When the (010) double perovskite WZnSr<sub>2</sub>O<sub>6</sub> surface (P2<sub>1</sub>/c, No. 14) (5.7 Å thick layer) is calculated with GGA-PBEsol, the conduction band minimum below the vacuum level is 1.86 eV.
We ran GGA-PBE on the Vac<sub>Ga</sub><sup>×</sup> defect (site 2 of 2) in AlGa<sub>2</sub>InO<sub>6</sub> (Cm, No. 8) (30-atom supercell) and found that its net spin magnetic moment per cell is 2.999 μ_B and its maximum spin magnetic moment on a single atom is 0.633 μ_B.
We ran GGA-PBEsol on CrB<sub>4</sub> (Immm, No. 71) and found that its a is 2.829 Å, its b lattice parameter is 4.709 Å, its c lattice constant is 5.464 Å, its mass per unit volume is 4.344 g cm⁻³, its avg. NN distance r<sub>NN</sub> is 1.796 Å and its shortest interatomic distance is 1.723 Å. Experimentally, it has a = 2.866, b = 4.744, c = 5.477 Å (diffraction, on the paper's own axes). Experimentally, CrB4 (orthorhombic, Pnnm) has a density of 4.25 g/cm³.
When the (010) monoclinic ZrO<sub>2</sub> surface (P2<sub>1</sub>/c, No. 14) (5.2 Å thick layer) is calculated with HSE06@PBE, the conduction band minimum below the vacuum level is 1.39 eV. Measurements on ZrO2 (phase not stated) find an electron affinity of 2.4 eV.
When Al<sub>2</sub>RhRu (P4/mmm, No. 123) is calculated with GGA-PBEsol, the DOS near E<sub>F</sub> (about ±0.2 eV) is 0.409 states/eV per atom and the average Fermi velocity is 5.482 10⁵ m/s.
When a nanosheet of Zn<sub>3</sub>SiSe (P3m1, No. 156) (N = 3 layers) is calculated with r2SCAN+rVV10, the DOS near E<sub>F</sub> (about ±0.2 eV) is 0.161 states/eV per atom.
When the (110) surface of bcc Fe (Im-3m) (6.0 Å film) is calculated with BLYP, the net spin moment is 2.70 μB/atom.
We ran HSE on P substituting for Se (site 1 of 2) in SnPtS2Se2 (P3m1) (1 in 8) (remark: doubtful: the step to a band edge, which was taken from another method's bands, may not hold here) and found that its calculated widest gap in the density of states around E<sub>F</sub> is 0.691 eV and its calculated electronic gap between occupied and empty levels is 0.000 eV.
When the (11-20) surface of Ti3Pt3Ge2Si (P3m1) (4.2 Å film) is calculated with GGA-PBE, the WF is 4.05 eV.
We ran LDA on P substituting for Ge (site 3 of 7) in Ge7Si (R3m) (1 in 28) (remark: doubtful: it includes the strain energy of another functional's geometry) and found that its substitution energy E<sub>sub</sub> is 0.42 eV.
When the (100) AgPd<sub>2</sub>Ti surface (Pmmn, No. 59) (9.2 Å thick layer) is calculated with optB88-vdW, the DOS near E<sub>F</sub> (about ±0.2 eV) is 0.679 states/eV per atom.
We ran GGA-PBEsol on the (001) CrTi<sub>2</sub>N<sub>3</sub> surface (Immm, No. 71) (8.8 Å thick layer) and found that its surface energy σ is 2.79 J/m2.
When Ac<sub>2</sub>O<sub>2</sub>BrCl (P4mm, No. 99) is calculated with r²SCAN, the volume per atom is 22.6 A^3/atom.
We ran PET-MAD-S 1.6 (machine-learned potential) on Ga<sub>4</sub>Al<sub>2</sub>In<sub>2</sub>As<sub>5</sub>N<sub>3</sub> (Pm, No. 6) and found that its heat of formation is -0.31 eV per atom.
When rock-salt ZnO (Fm-3m, No. 225) is calculated with WC, the volume per atom is 9.7 A^3/atom. When ZnO (P63mc) is measured, the volume is 11.80 Å³/atom (diffraction).
We ran GGA-PBE on the (010) surface of PtPdSi2 (Pmc21) (6.1 Å film) and found that its surface energy σ is 1.84 J/m2.